Calculated properties

According to GGA-PBE, SrZrO3 [No. 38] has a conduction-band effective mass of 0.67 mₑ.
At the GGA-PBEsol level, Ba2LaNbO6 [No. 12] (+1% biaxial strain in the (001) plane) shows a unit-cell edge length a of 10.58 angstrom, a b-axis length of 6.115 angstrom, a c-axis length of 6.128 angstrom, a ρ_calc of 6.216 g cm⁻³, an average nearest-neighbor distance of 2.175 angstrom and a minimum distance from Ba to its nearest neighbors of 2.674 angstrom.
According to r²SCAN, Sc2Ti2O7 [No. 12] (-0.75% biaxial strain in the (010) plane) (remark: doubtful) has a conduction-band effective mass of 3.04 mₑ.
At the GGA-PBEsol level, Al3Ti2N3O4 [I-4m2] shows a ρ_calc of 3.653 g cm⁻³, an average nearest-neighbor distance of 1.919 angstrom, a unit-cell edge length a of 3.792 angstrom, a c-axis length of 17.88 angstrom and a mean first-shell distance at the Al site of 2.577 angstrom.
At the rVV10 level, Mo2S3Te [No. 156] (+1% uniaxial strain along [11-20]) shows an E_strained − E_unstrained of 1.028 meV/atom and an applied uniaxial stress (σ > 0 for tension) of 1.591 GPa.
At the PBE+D2 level, gamma-Si3N4 [Fd-3m] (remark: doubtful: it includes the strain energy of another functional's geometry) shows a formation enthalpy of -1.09 eV atom⁻¹. Experimentally, it has a formation enthalpy of -776 kJ/mol (powder, oxide melt drop solution calorimetry).
At the GGA-PBE level, InCu2BiSb2 [No. 160] (remark: doubtful) shows a near-Fermi-level density of states (DOS, window half-width ≈ 0.2 eV) of 0.406 states/eV per atom.
At the PBE+U level, TiVO4 [No. 31] shows a magnetic moment per atom of 0.17 μB/atom.
According to r2SCAN+D4, BiSbTe3 [R3m] has a volume per atom of 34.1 Å3/atom.
At the GGA-PBE level, cubic SrTiO3 (+2% biaxial strain in the (110) plane) (remark: without LO-TO splitting) shows a highest phonon wavenumber at q = 0 (without LO–TO splitting) of 503 cm^-1. As measured, unstrained SrTiO3 (cubic perovskite, Pm-3m) has a highest zone-centre phonon of 546.1 cm⁻¹ (single crystal, 300 K, FTIR reflectivity).
According to GGA-PBE, ZnMnSeS [No. 156] (+0.8% biaxial strain in the (0001) plane) has a strain perpendicular to the (0001) plane of -0.644 %.
At the r²SCAN level, WRu2IrO8 [No. 44] (at 10 GPa) shows a unit-cell edge length a of 6.362 angstrom, a b-axis length of 6.499 angstrom, a c-axis length of 6.045 angstrom, a ρ_calc of 9.384 g cm⁻³, an average nearest-neighbor distance of 1.921 angstrom and an average of the 6 shortest interatomic distances from the W site of 1.924 angstrom.
At the SevenNet-0 (machine-learned potential) level, ScInN2 [R-3m] shows a volume per atom of 12.3 Å3/atom.
At the GGA-PBE level, L12 Pt3Al (on the lattice of Pt3In) shows a calculated bandgap of 0.00 eV.
At the LDA level, vacancy-ordered double perovskite Rb2TiCl6 [Fm-3m] shows a formation enthalpy of -2.05 eV atom⁻¹. Measurements on Rb2TiCl6 (Fm-3m) find a formation enthalpy of -1767 kJ/mol.
At the rSCAN level, Li5TaO5 [No. 12] shows a calculated smallest valence-to-conduction band gap at the same k-point of 4.380 eV.